DFT results

| compound | space group | case | experimental value | theory | remark | calculated bandgap energy [eV] |
|---|---|---|---|---|---|---|
| ReCrO4 | Immm, #71 | - | - | GGA-PBE | - | 0.00 |
| CdZnS2 | R3m, #160 | - | - | GGA-PBE | - | 1.27 |
| AlCl2 | Pnna | - | - | HSE06@PBE | - | 4.20 |
| GeZrS3O | Amm2, #38 | - | - | GGA-PBE | - | 0.00 |
| ZrW3Si4 | Cmc21, #36 | - | - | rSCAN | - | 0.00 |
| WTi3Si4 | Pmm2, #25 | +1% isotropic strain within the (001) plane | - | GGA-PBE | - | 0.00 |
| BaTiO3 (barium titanium oxide) | Amm2, #38 | - | BaTiO3 (P4mm): band gap 3.2 eV | PBE0 | - | 4.34 |
| PtPd5Ge2Si | Pm, #6 | +2% uniaxial deformation along [100], cell otherwise fixed | - | GGA-PBE | - | 0.00 |
| GeHf3O8 | C2, #5 | - | - | HSE06@PBE | - | 6.08 |
| Mg2CdSnO4 | Pm, #6 | under 2 GPa | - | HSE06@PBE | - | 1.23 |
| 4H-SiC | P63mc | -1% uniaxial strain along [0001] | unstrained SiC (4H, P63mc): band gap 3.1 eV (298 K) | GW (G0W0 from PBE) | - | 3.14 |
| CsCl-type MgRh | Pm-3m | - | - | GGA-PBEsol | - | 0.00 |
| rocksalt aluminium phosphide | - | - | AlP (F-43m): band gap 2.45 eV (300 K) | optB88-vdW | - | 0.00 |
| Li2PbSnS5 | P3m1, #156 | - | - | vdW-DF-cx | - | 0.00 |
| AuCu3Sn4 | C2, #5 | +1% (001) biaxial strain, out-of-plane dimension fixed | - | r²SCAN | - | 0.00 |
| Pb2HfNbO6 | P4/mmm | +4.5% shear strain between [110] and [001] | - | optB88-vdW | - | 0.00 |
| CdZnSe2 | R3m | -1% biaxial strain in the (0001) plane | unstrained CdZnSe2 (alloy, F-43m): band gap 2.1 eV (experimental value quoted from Adachi's 2009 compilation) | HSE06@PBE | - | 1.67 |
| SnSiO4 | F-43m, #216 | - | - | r²SCAN | - | 3.75 |
| orthorhombic KCNS | - | - | - | WC | - | 4.01 |
| MnGeO4 | Cmmm | - | - | revPBE | not the ground state | 0.15 |
| Ta3Nb | Cmmm, #65 | - | - | GGA-PBE | - | 0.00 |
| SnGeO4 | P21/c | +1.6% biaxial strain in the (001) plane | - | SCAN | - | 1.14 |
| TaMo2ReS8 | Pmm2 | -1% biaxial strain in the (010) plane | - | PBE+D3(BJ) | - | 0.59 |
| Ruddlesden–Popper Li2SrTa2O7 | I4/mmm, #139 | +1.2% isotropic strain within the (001) plane | unstrained Li2SrTa2O7 (I4/mmm): band gap 3.9 eV (powder, diffuse reflectance) | GGA-PBE | - | 2.21 |